Simulation summary

| Formula | Symmetry | System | Theory | Remark | Result | observed |
|---|---|---|---|---|---|---|
| zinc-blende AlAs | F-43m | -2.4% biaxial strain in the (110) plane, other dimensions held | PBE+D4 | - | reciprocal of the direction-averaged inverse hole effective mass 0.259 m_e; ΔE vs. the undeformed cell 15.49 meV per atom; mean biaxial stress (tension positive) -4.698 GPa | - |
| ordered Ta₀.₅Nb₀.₅C | P6̄m2 | - | DFT (r2SCAN) | - | cell length a 3.696 Å; unit-cell parameter c 4.427 Å; calculated density 9.441 g/cm^3; average nearest-neighbor distance ⟨dNN⟩ 2.134 Å | - |
| fluorite CdF₂ | Fm3̄m | -0.8% biaxial strain in the (001) plane | DFT (LDA) | - | ΔE vs. the undeformed cell 1.311 meV per atom; mean biaxial stress (tension positive) -1.734 GPa | - |
| zinc-blende BeS | F-43m | - | rSCAN | - | computed smallest valence-to-conduction band gap at the same k-point 6.172 eV | - |
| AgBiS₂ | R3̄m | - | HSE06@PBE | - | computed energy band gap 1.1 eV | AgBiS2 (alloy, Fm-3m): band gap = 0.98 eV (295 K, UV-Vis-NIR absorption) |
| 2H-SnS2 | P-3m1 | -2% biaxial strain in the (0001) plane | PBE+D3 | doubtful | reciprocal of the direction-averaged inverse hole effective mass 1.327 m_e | - |
| ordered Mg₀.₅Cd₀.₅Se | R3m | - | PET-OMAD-S (machine-learned potential) | - | arithmetic mean of the Voigt and Reuss shear moduli 13.20 GPa; aggregate Young's modulus Y (VRH) 36.36 GPa; C11 71.17 GPa; C12 40.90 GPa; C13 36.23 GPa; C33 74.32 GPa | - |
| Cu₃Pt | Pm3̄m | +0.75% biaxial strain in the (111) plane | SevenNet-l3i5 (machine-learned potential) | - | volume per atom 13 A^3/atom | - |
| B₂NP | P4̄m2 | -1.5% biaxial strain in the (001) plane | MS2 | - | me* 0.46 m_e | - |
| Cu₂SbSn | P6̄m2 | - | DFT-PBE | - | density of states N(E) averaged over approximately EF ± 0.2 eV 0.403 states/eV per atom; ⟨vF⟩ 8.149 10⁵ m/s | - |
| L12 Al₃Sc | Pm3̄m | - | DFT (r2SCAN) | - | density of states N(E) averaged over approximately EF ± 0.4 eV 0.301 states/eV per atom | - |
| bcc Ta | - | +1.5% biaxial strain in the (001) plane, other dimensions held | DFT-PBEsol | - | electron-phonon resistivity at 300 K 14 μΩ·cm | unstrained Ta (Im-3m): resistivity = 12.3 μΩ cm (298 K, electrical conductivity) |